First-principles data

With r2SCAN meta-GGA, we obtain for Sc2HfN3 [P-3m1] a lattice parameter a of 3.186 angstrom and a c of 7.807 angstrom. Calculations on Ru substituting for Fe in Fe2PtNi5 [Cmmm] (25% Ru) with DFT (PBEsol) yield a lattice parameter a of 7.193 angstrom, a b of 7.156 angstrom, a c of 3.571 angstrom, a ⟨d⟩ from the doped site to its 12 NNs of 2.545 angstrom and a relative change in volume per atom of 1.719 %. Calculations on Ag substituting for Hg (next to 4 S) in HgZn3S3Se [P3m1] (12.5% Ag) with r2SCAN meta-GGA yield a lattice parameter a of 3.925 angstrom, a c of 26.09 angstrom, a ⟨d⟩ from the doped site to its 4 NNs of 2.463 angstrom and a relative change in volume per atom of -0.475 %. Calculations on a 2D sheet of InSb3Se4Te2 with r2SCAN meta-GGA yield a lattice parameter a of 4.094 angstrom, a b of 7.141 angstrom, an avg. NN distance r_NN of 2.836 angstrom, an out-of-plane distance between the outermost atoms of 6.881 angstrom and an average distance from In to its 6 nearest neighbors of 2.828 angstrom. Calculations on a Zn atom occupying a Cu lattice site (7-fold site) in YCu3P2 [P-3m1] (with 8.33% zinc) with DFT (PBEsol) (remark: doubtful: the cells may differ in a second way, such as a distortion that only some of them made, so their differences needn't come from the stated change) yield a lattice parameter a of 3.949 angstrom, a c of 6.549 angstrom, a ⟨d⟩ from the doped site to its 7 NNs of 2.637 angstrom and a relative change in volume per atom of 2.536 %. With r2SCAN meta-GGA, we obtain for a P atom occupying a N lattice site (site 1 of 5) in TaW3MoN5 [P3m1] (sublattice concentration 1/20) a lattice parameter a of 2.902 angstrom, a c of 14.44 angstrom, a ⟨d⟩ from the doped site to its 6 NNs of 2.333 angstrom and a relative change in volume per atom of 2.310 %. With DFT (PBEsol), we obtain for Li substituting for Cu in L12 PdCu3 [Pm-3m] (16.7% Li) a lattice parameter a of 3.654 angstrom, a ⟨d⟩ from the doped site to its 12 NNs of 2.584 angstrom and a relative change in volume per atom of -0.038 %. Calculations on Ti5TaIr2 [P-4m2] with r2SCAN meta-GGA yield a lattice parameter a of 5.024 angstrom and a c of 5.010 angstrom. With DFT (PBEsol), we obtain for BaSn2O3 [Pca21] a lattice parameter a of 9.603 angstrom, a b of 8.542 angstrom and a c of 5.751 angstrom. Calculations on a Mn atom occupying a Ru lattice site (7-fold site) in Ru3Co4Ge2Si2 [P3m1] (sublattice concentration 1/9) with r2SCAN meta-GGA yield a lattice parameter a of 3.957 angstrom, a c of 10.54 angstrom, a ⟨d⟩ from the doped site to its 7 NNs of 2.481 angstrom and a relative change in volume per atom of 0.182 %. Calculations on a Ti atom occupying a Zr lattice site (7-fold site) in Zr5Te4 [I4/m] (sublattice concentration 1/15) with r2SCAN meta-GGA yield a lattice parameter a of 10.83 angstrom, a c of 3.870 angstrom, a ⟨d⟩ from the doped site to its 7 NNs of 2.940 angstrom and a relative change in volume per atom of -0.896 %. Calculations on chalcopyrite ZnSiAs2 with r2SCAN meta-GGA yield a lattice parameter a of 5.606 angstrom and a c of 10.93 angstrom. Experimentally, it has a = 5.606, c = 10.886 Å (experimental value quoted from earlier work). Calculations on K2H2VOF5 [C2/c] with HSE06 hybrid DFT yield a lattice parameter a of 9.829 angstrom, a b of 8.069 angstrom and a c of 7.862 angstrom. With DFT (PBEsol), we obtain for GdAgSi [P-62m] a lattice parameter a of 6.986 angstrom and a c of 4.187 angstrom. Calculations on HgZnSeTe [P1] with r2SCAN meta-GGA yield a lattice parameter a of 4.340 angstrom, a b of 7.478 angstrom and a c of 7.516 angstrom. With r2SCAN meta-GGA, we obtain for Ti4N2PSb [P-6m2] a lattice parameter a of 3.201 angstrom and a c of 12.00 angstrom.